Simulation summary

Within hybrid DFT (HSE06), Ba3Sr5Ge16 [Pm, #6] (remark: doubtful: the cells may differ in a second way, such as a distortion that only some of them made, so their differences needn't come from the stated change) is found to have a calculated lowest direct band-gap energy E_dir of 0.971 eV.
2H delafossite AgAlO2 (+1% uniaxial deformation along [0001]) was studied in DFT (r2SCAN), where its calculated lowest direct band-gap energy E_dir equals 2.810 eV.
Fr2Ga2Sb2O [C2/m, #12] was studied in r2SCANh, where its calculated lowest direct band-gap energy E_dir equals 1.119 eV.
Within hybrid DFT (HSE06), ScAgSeTe [R-3m, #166] is found to have a calculated lowest direct band-gap energy E_dir of 2.119 eV.
LaS2 [C2/m, #12] was studied in hybrid DFT (HSE06), where its calculated lowest direct band-gap energy E_dir equals 3.428 eV.
CdZn2S3 [I-4m2, #119] (biaxial ε∥ = +1.5%, (001) plane) was studied in PBE0, where its calculated lowest direct band-gap energy E_dir equals 3.436 eV.
Within hybrid DFT (HSE06), Na2InGaH4 [Amm2, #38] (+1.6% uniaxial deformation along [001]) is found to have a calculated lowest direct band-gap energy E_dir of 1.488 eV, an E_strain of 0.483 meV per atom and a σ_uniaxial (tensile > 0) of 0.581 GPa.
Experiment gives unstrained WO3 (P21/c) a smallest direct gap of 3.5 eV (direct optical gap, photoelectrochemical). Within AM05, WO3 [P4/nmm, #129] (strained +1.5% in shear between [001] and [110]) is found to have a calculated lowest direct band-gap energy E_dir of 0.555 eV.
Within hybrid DFT (HSE06), BeO2 [Pa-3, #205] is found to have a calculated lowest direct band-gap energy E_dir of 7.148 eV, a shear modulus (VRH average) of 169.4 GPa, a Young's modulus (Voigt–Reuss–Hill average) of 404.8 GPa, a second-order elastic constant C11 of 355.3 GPa, a second-order elastic constant C12 of 153.7 GPa and a second-order elastic constant C44 of 240.0 GPa.
Within DD-r2SCANH, Ca2VAsO7 [Cm, #8] is found to have a calculated lowest direct band-gap energy E_dir of 7.097 eV.
CaPb2MoO6 [C2/m, #12] was studied in MS-PBEl, where its calculated lowest direct band-gap energy E_dir equals 1.841 eV.
Experimentally, unstrained NaNbO3 (Pbcm) has a smallest direct gap of 4.45 eV (295 K, spectroscopic ellipsometry). ilmenite-type NaNbO3 (biaxial ε∥ = -1%, (0001) plane) was studied in GLLB-SC, where its calculated lowest direct band-gap energy E_dir equals 6.828 eV.
YInN2 [I-42d] was studied in hybrid DFT (HSE06), where its calculated lowest direct band-gap energy E_dir equals 2.638 eV.
Experiment gives unstrained GeBi4Te7 (P-3m1) a band gap of 0.22 eV (0 K). Within evGW0@PBEsol, GeBi4Te7 [P-3m1, #164] (-1.6% uniaxial deformation along [11-20]) is found to have a calculated lowest direct band-gap energy E_dir of 0.800 eV.
Within B3PW91, CuAgGa2Br8 [C2, #5] (at a pressure of 6 GPa) is found to have a calculated lowest direct band-gap energy E_dir of 3.724 eV.
Sn2O3 [C2/m, #12] (ε_biax = +2% in the (001) plane, all other strains zero) was studied in evGW0@r2SCAN, where its calculated lowest direct band-gap energy E_dir equals 3.428 eV.
KSeO2H [P21/m, #11] was studied in RS-DDH, where its calculated lowest direct band-gap energy E_dir equals 5.172 eV.
hexagonal Mg3BN3 (biaxial ε∥ = +0.8%, (10-10) plane) was studied in HSEsol, where its calculated lowest direct band-gap energy E_dir equals 2.455 eV.
YScInN3 [P3m1] (-0.75% biaxial strain in the (10-10) plane) was studied in DD-RSH-CAM, where its calculated lowest direct band-gap energy E_dir equals 3.211 eV.
Pb2Sn2Se2STe [Cm, #8] (biaxial ε∥ = +3%, (001) plane) was studied in DD-r2SCANH, where its calculated lowest direct band-gap energy E_dir equals 0.716 eV.
Within hybrid DFT (HSE06), MgHfIrAl [F-43m, #216] is found to have a calculated lowest direct band-gap energy E_dir of 1.987 eV and an optical transition energy (median) of 4.318 eV.
Within DFT-LDA, ZrOSe [P4/nmm] is found to have a calculated lowest direct band-gap energy E_dir of 0.408 eV.
Within PBE0, In2SnTe [I-42d, #122] (remark: doubtful: the gap is so narrow that the bands may be crossed or inverted) is found to have a calculated lowest direct band-gap energy E_dir of 0.112 eV.
Within DFT-LDA, GeSi2 [I-4m2, #119] is found to have a calculated lowest direct band-gap energy E_dir of 0.539 eV.